First-principles data

Compound  Symmetry  Case  Functional  Remark  Result  expt.
hexagonal diamond (C)  -  neutral fluorine interstitial, 72 atoms/cell  r2SCAN+rVV10  doubtful: the moment doesn't fit the electron count, so bands are partly filled on this k-mesh  net μ_spin per cell 0.856 Bohr magnetons; maximum atom-resolved spin moment 0.107 Bohr magnetons  -
ordered MoS1.5Se0.5  Cm  two-dimensional (2D) nanosheet, layer count 2  HSE06@PBE  -  theoretical VBM–CBM gap 1.61 eV  MoS1.5Se0.5 (alloy, P63/mmc): optical gap 1.79 eV (1 layer, photoluminescence)
(11-20)-oriented ordered Hg0.8Zn0.2S surface  R3m  slab thickness = 6.2 Å  PBE  -  VBM depth below vacuum 5.72 eV  -
Al8As3PSb4  I-4m2  -  r2SCAN+D3(BJ)  -  atomic volume 25.4 Å³ per atom  -
(10-10)-oriented dhcp Pd surface  -  slab thickness = 4.7 Å  RPBE  doubtful: it includes the strain energy of another functional's geometry  γ_surf 1.13 J/m²  Pd (fcc, Fm-3m): mean surface energy 2.1 J/m²
(10-10)-oriented TaZr2C3 surface  P-3m1  slab thickness = 5.6 Å  LDA  -  average DOS within approximately ±0.2 eV of the Fermi level 0.386 states/eV per atom  -
ZrHf3S4Te4  Cm  -  PBE+D3(BJ)  -  average DOS within approximately ±0.4 eV of the Fermi level 0.205 states/eV per atom  -
L12 FePd3  -  -  CHGNet 0.3.0 (machine-learned potential)  -  atomic volume 14.6 Å³ per atom  -